DFT results

r2SCAN predicts that Ag2Au4La (space group No. 139) has a calculated band gap of 0.0 eV.
r2SCAN+D3(BJ) predicts that ordered Si0.5Ge0.5SSe (space group No. 4) has a calculated band gap of 2.4 eV.
HSE06 gives the (100) surface of Mg4ZnSe5 (space group I-4m2) (6.2 Å film) a calculated band gap of 3.2 eV.
In experiments on NbO4Sm (C2/c), the band gap is 4.95 eV (monoclinic fergusonite, powder, UV-vis diffuse reflectance). HSE06 gives fergusonite NbO4Sm a calculated band gap of 4.3 eV.
HSE06 gives the (110) surface of CsSbSn (space group No. 12) (8.4 Å thick layer) a calculated band gap of 0.8 eV.
r2SCAN predicts that the (110) surface of Ta2Mo (space group I4/mmm) (9.1 Å film) has a calculated band gap of 0.0 eV.
HSE06 gives In3Te8Tl5Zr2 (space group No. 1) a calculated band gap of 0.6 eV.
HSE12 predicts that the (010) surface of CCsNSe (space group No. 62) (12.7 Å thick layer) has a calculated band gap of 5.0 eV.
HSE06 gives the (100) surface of ordered In0.5Ga0.5S0.5Se0.5 (space group No. 10) (18.9 Å thick layer) a calculated band gap of 0.0 eV.
r2SCAN gives NbPtSi2 (space group P4/nmm) a calculated band gap of 0.0 eV.
r2SCAN+SOC gives the (100) surface of Al2InNP2 (space group No. 119) (5.6 Å thick layer) a calculated band gap of 0.3 eV.
HSE06 predicts that the (110) surface of Au6InSn3 (space group No. 36) (13.9 Å thick layer) has a calculated band gap of 0.0 eV.